DFT results

With SevenNet-0 (machine-learned potential), we obtain for IrFe2 (Cmcm, no. 63) (remark: not the ground state) an average volume per atom of 12.2 Å3/atom.
Calculations on Cr2Ti2C3 (C2/m, no. 12) with SevenNet-0 (machine-learned potential) yield an average volume per atom of 10.7 Å3/atom.
With PET-OMat-S (machine-learned potential), we obtain for Bi7SbP6Se2 (Cm, no. 8) an average volume per atom of 27.1 Å3/atom.
With PET-OMat-S (machine-learned potential), we obtain for Rh5NiIn6 (P2/m) an average volume per atom of 16.8 Å3/atom.
With HSE03, we obtain for Al4Co4Ni4CuAg3 (Immm) (remark: doubtful: it relaxed to a cell whose proportions differ from the given one's by over 8%) an average volume per atom of 13.2 Å3/atom.
Calculations on AgYSr2Se4 (P2/m, no. 10) with PET-OMAD-S (machine-learned potential) yield an average volume per atom of 26.2 Å3/atom.
With Stillinger-Weber (force field), we obtain for ZnHgSe2 (Cm) an average volume per atom of 25.3 Å3/atom.
With GGA-PBEsol, we obtain for Sn2Ag2Ca (Fmmm, no. 69) an average volume per atom of 23.8 Å3/atom.
With r²SCAN, we obtain for RaPo (Fm-3m, no. 225) an average volume per atom of 50.6 Å3/atom.
With GGA-PBEsol, we obtain for ZnCu2SiTe4 (Fmm2, no. 42) an average volume per atom of 26.0 Å3/atom.
Calculations on Ba2ZnAsSb (P21/m) with r²SCAN yield an average volume per atom of 35.3 Å3/atom.
Calculations on WC-type MoC with OFR2 yield an average volume per atom of 10.3 Å3/atom.
With GGA-PBEsol, we obtain for Pd2La3Ge2 (Immm, no. 71) an average volume per atom of 24.4 Å3/atom.
With GGA-PBEsol, we obtain for Co3SnGe2 (P6/mmm, no. 191) an average volume per atom of 14.2 Å3/atom.
Calculations on AlRhRuSi (F-43m, no. 216) with PET-MAD-S 1.6 (machine-learned potential) yield an average volume per atom of 12.7 Å3/atom.
With PET-OMat-S (machine-learned potential), we obtain for Co6Ir6Mo3Nb (Imm2, no. 44) an average volume per atom of 13.5 Å3/atom.
With r²SCAN, we obtain for Bi3SbTe2 (C2/c, no. 15) (remark: doubtful: it relaxed to a cell whose proportions differ from the given one's by over 8%) an average volume per atom of 33.3 Å3/atom.
With PET-OMat-S (machine-learned potential), we obtain for Pt4SrSb4P2 (Cc, no. 9) an average volume per atom of 22.5 Å3/atom.
With r²SCAN, we obtain for CaCo2Si2 (I4/mmm) an average volume per atom of 14.8 Å3/atom.
Calculations on Mo4Mg3CaO16 (C2, no. 5) with MACE-MPA-0 (machine-learned potential) yield an average volume per atom of 11.9 Å3/atom.
With MACE-MPA-0 (machine-learned potential), we obtain for RhNi3Ta2 (Amm2, no. 38) an average volume per atom of 13.9 Å3/atom.
Calculations on SnRuSe (P21/c, no. 14) with r²SCAN yield an average volume per atom of 20.3 Å3/atom.
Calculations on Pt4Rh4Ti3ScMg4 (P-42m, no. 111) with HSE yield an average volume per atom of 15.2 Å3/atom.
Experiment gives CdSe (P63mc) a volume of 28.05 Å³/atom (diffraction). Calculations on wurtzite CdSe with mBEEF yield an average volume per atom of 29.3 Å3/atom.